Simulation summary

Ba2IrO4 (barium iridium oxide) in P4/mmm, #123
functional: r2SCAN meta-GGA
maximum spin moment within an atomic sphere: 1.16 Bohr magnetons
experiment: Ba2IrO4 (I4/mmm): ordered moment 0.34 μB (for Ir, muon spin rotation)